r2SCAN+SOC predicts that A15 V₃Ge has a calculated band gap of 0.00 eV. When V3Ge (Pm-3n) is measured, the band gap is 0 eV (a metal, no gap).

revTPSS gives hexagonal TiRhPt (P6₃/mmc) a calculated band gap of 0.00 eV.

PBE0-1/3 gives orthorhombic HgZnSeTe (I2₁2₁2₁) (P = 8 GPa) a calculated band gap of 2.33 eV.

HSE06 predicts that tetragonal HfZr₂Au (P4/mmm) has a calculated band gap of 0.00 eV.

SCAN predicts that rutile-type iridium oxide (-1% [110] uniaxial strain) has a calculated band gap of 0.00 eV. In experiments on unstrained IrO2 (rutile, P42/mnm), the band gap is 0 eV (metallic, no gap).

optB86b-vdW gives monoclinic Zr₆InGa₂N₃ (C2/m) (same cell size and shape as Zr₆AlGa₂N₃) a calculated band gap of 0.00 eV.

r2SCAN+D3(BJ) gives monoclinic ZrSnSSe₃ (Cm) a calculated band gap of 0.88 eV.

HISS gives AlB2-type chromium diboride a calculated band gap of 0.00 eV. In the lab, it shows a band gap of 0 eV (a metal, no gap).

HSE06 gives triclinic Na₄H₄TeS₃ (P1) a calculated band gap of 1.68 eV.

r²SCAN gives orthorhombic NbWO₅ (Amm2) a calculated band gap of 0.00 eV.

DD-r2SCANH gives cubic zinc telluride (+3% [001]/[110] shear strain) a calculated band gap of 2.39 eV. In the lab, unstrained ZnTe (F-43m) shows a band gap of 2.2 eV (approximate).

HSE06+D3(BJ) predicts that orthorhombic Ta₆Te₃S (Amm2) (-3% [010] uniaxial strain) has a calculated band gap of 0.00 eV.

HSEsol+SOC gives rhombohedral HfZrCSe (R3m) a calculated band gap of 0.00 eV.

HSE06 gives tetragonal RbK₂ReO₄ (I4̄) ((001) biaxial strain, ε = +0.8%) a calculated band gap of 3.43 eV.

DD-RSH-CAM predicts that rhombohedral Zn₂Ga₃AlO₈ (R3̄m) ((0001) biaxial strain, ε = +3%) has a calculated band gap of 5.93 eV.

r2SCAN0+SOC gives rhombohedral NaICl₆ (R3̄) a calculated band gap of 3.79 eV.